DFT results

AM05 run on argyrodite (Ag8GeS6) (remark: it relaxed far from the starting structure) finished: volume per atom = 19.5 Å³/atom [measured: volume 19.99 Å³/atom (diffraction)]
r2SCAN+D3 run on Lu2O3 (Ia-3) finished: volume per atom = 13.8 Å³/atom [measured: volume 14.04 Å³/atom (diffraction)]